Computed values

DFT (PBEsol) predicts that trigonal Li$_2$SnF$_6$ [P321] has a volume of 11.5 Å^3/atom. r2SCAN+SOC gives rhombohedral PbSi$_7$C$_3$Ge$_5$ [R3m] (P = 8 GPa) a near-Fermi-level density of states (DOS, window half-width ≈ 0.4 eV) of 0.099 states/eV per atom. GAM gives hexagonal RbTlSc$_2$Te$_4$ [P$\bar{6}$m2] (remark: doubtful) an average ε$_∞$ of 9.289 and a mean long-wavelength refractive index of 3.048. rVV10 gives C26H16 [P-1] a volume of 9.0 Å^3/atom. In the lab, it shows a volume of 9.28 Å³/atom (123 K, diffraction). r2SCAN meta-GGA gives Cu3 K2 P2 Rb1 [R-3m] (+0.75% uniaxial strain along [11-20]) (remark: doubtful) a m$_e$* of 0.41 m0. rSCAN predicts that rhombohedral SrMg$_2$Au$_2$Sn$_2$ [R$\bar{3}$m] has a near-Fermi-level density of states (DOS, window half-width ≈ 0.2 eV) of 0.223 states/eV per atom. r2SCAN+SOC gives VS2 [Fd-3m] a near-Fermi-level density of states (DOS, window half-width ≈ 0.4 eV) of 0.668 states/eV per atom, a maximum local spin moment of 1.172 μB and a maximum absolute m$_{orb}$ over all atomic sites of 0.024 μB. PET-MAD-S 1.6 (machine-learned potential) gives trigonal InGaWO$_6$ [P$\bar{3}$1c] (-0.5% [0001] uniaxial strain) a volume of 11.3 Å^3/atom. rev-vdW-DF2 predicts that trigonal HfNbS$_3$Te [P3m1] (+0.75% [1$\bar{1}$00] uniaxial strain) has a calculated band gap of 0.00 eV. r2SCAN meta-GGA gives tetragonal ZrSnSi$_2$O$_8$ [I$\bar{4}$] (ε$_{biax}$ = -3% in the (001) plane) (remark: doubtful) a direction-averaged hole mass m$_h$ (harmonic mean) of 1.752 m0. PET-MAD-S 1.6 (machine-learned potential) gives hexagonal Zr$_4$PbCdC$_2$ [P$\bar{6}$m2] a volume of 18.5 Å^3/atom. HSE12s gives monoclinic TaMnSe$_5$ [P2$_1$/m] (+0.75% [010] uniaxial strain) (remark: not the ground state) a net spin moment of 0.55 μB/atom. HSE06 hybrid DFT gives GaAl5As6 [Pmm2] a calculated smallest valence-to-conduction band gap at the same k-point of 2.107 eV. DFT (PBEsol) predicts that MgCdZnSe3 [P63mc] (at 1.5 GPa) has a photon energy at which the absorption coefficient reaches 10 μm⁻¹ of 2.757 eV, a reflectance at 589 nm of 23.06 %, a real refractive index (589 nm) of 2.829, an optical extinction coefficient at a wavelength of 589 nm of 0.218, a real refractive index (193 nm) of 2.165 and an optical extinction coefficient at a wavelength of 193 nm of 2.220. HSE12s predicts that rhombohedral NaUO$_4$ [R$\bar{3}$m] (ε$_{biax}$ = +1.2% in the (0001) plane) has a volume of 13.3 Å^3/atom. In experiments on unstrained NaUO4 (R-3m), the volume is 13.28 Å³/atom (diffraction). SOGGA11 gives Au2Ag3 [R-3m] (remark: doubtful: it includes the strain energy of another functional's geometry) a formation energy of -0.03 eV/atom. HSE06 hybrid DFT predicts that CrIr2 [Cmcm] has a near-Fermi-level density of states (DOS, window half-width ≈ 0.2 eV) of 0.553 states/eV per atom. DFT-LDA gives zeta phase FeZn$_{13}$ (ε$_{biax}$ = +2.4% in the (001) plane) a near-Fermi-level density of states (DOS, window half-width ≈ 0.4 eV) of 0.290 states/eV per atom. HSE06 hybrid DFT predicts that trigonal SrPb$_2$Te$_3$ [P$\bar{3}$m1] has a calculated band gap of 1.72 eV. r2SCAN meta-GGA gives LaYScGaC [Pmmm] (+1.6% biaxial strain in the (001) plane, other dimensions held) a near-Fermi-level density of states (DOS, window half-width ≈ 0.4 eV) of 0.445 states/eV per atom, a strain energy per atom of 6.192 meV atom⁻¹ and a ⟨σ$_∥$⟩ (tension positive) of 2.652 GPa. r2SCAN meta-GGA predicts that Pb3ZrTi2O9 [Pm] (+2.4% uniaxial strain along [001]) has a volume of 13.5 Å^3/atom. PET-OMAD-S (machine-learned potential) gives tetragonal SrPbTe$_2$ [P4/mmm] a bulk elastic modulus of 38 GPa. HSE06+BSE predicts that trigonal SbSeBr [P3m1] has a median of the optical transition energies of 3.401 eV. PET-OMAD-S (machine-learned potential) predicts that TaMo2Si2C5 [P3m1] has a lowest zone-center optical phonon frequency (negative if imaginary) of 46.90 1/cm.